Calculated properties

Within HSE06 hybrid DFT, B19 VPt in Pmma (remark: doubtful: it includes the strain energy of another functional's geometry) is found to have a heat of formation of -0.61 eV per atom.

ordered In0.5Al0.5P0.25Sb0.25As0.5 in Pm was studied in HSE06 hybrid DFT, where its V/N equals 26.3 Å3/atom.

Within DFT (PBEsol), K2LiSb in F-43m is found to have a heat of formation of -0.40 eV per atom.

Ga2Al2N3Sb in C2 was studied in HSE06 hybrid DFT (remark: doubtful), where its calculated band gap E_g equals 0.25 eV.

In experiments on AgCNS (C2/c), the volume is 17.71 Å³/atom (diffraction). Within HSE03, AgCNS in Cm is found to have a V/N of 23.7 Å3/atom.

SrErAu2Ga2 in P-3m1 was studied in HSE06 hybrid DFT, where its net magnetic moment μ equals 0.51 Bohr magnetons per atom.

Experiment gives RbH (Fm-3m) a band gap of 4.91 eV (powder, optical transmission). Within HSE06 hybrid DFT, RbH in P63/mmc is found to have a calculated band gap E_g of 3.77 eV.

ordered Zr0.5Ti0.5Te2 in P2/m was studied in PBEsol+DMFT, where its largest paramagnetic-state d-shell local moment at long times equals 0.152 μ_B, its max. d-shell μ_inst equals 1.530 μ_B and its mass enhancement factor equals 1.104.

Within HSE06 hybrid DFT, LuScAu2O6 in P2/m (+1.5% biaxial strain in the (100) plane) is found to have a calculated minimum vertical band gap of 1.936 eV, an elastic strain energy of 6.858 meV atom⁻¹ and a half-trace of the in-plane stress tensor (compression negative) of 5.366 GPa.

ZrFe5 in F-43m was studied in HSE06 hybrid DFT, where its electronic DOS in a window of about ±0.4 eV centered on the Fermi energy equals 0.254 states/eV per atom, its spin polarization P close to the Fermi level equals 13.05 %, its maximum zone-centre phonon frequency ω_max of the modelled cell equals 377.1 1/cm and its maximum site-projected spin moment equals 3.190 μ_B.

Within DFT-LDA, AlGaSe5 in I-4 (at 1 GPa) is found to have a V/N of 22.7 Å3/atom.

Within DFT (PBEsol), HfV2S4 in Imma is found to have a mass density of 5.888 g/cm3, an average distance from each atom to its closest neighbor of 2.419 Å, a length of lattice vector a of 7.834 Å, a unit-cell edge length b of 7.838 Å, a c lattice constant of 7.508 Å and a mean distance between the sulfur site and the 7 closest atoms of 2.645 Å.